Calculated properties

At the HSE06@PBE level, lithium oxide (space group No. 225) (uniaxial [111] strain of +1.5%) shows a calculated electronic band gap of 6.63 eV. In experiments on unstrained Li2O (Fm-3m), the band gap is 8.0 eV. According to PBEsol, Ca<sub>2</sub>HgO<sub>3</sub> (space group No. 166) has a calculated electronic band gap of 2.26 eV.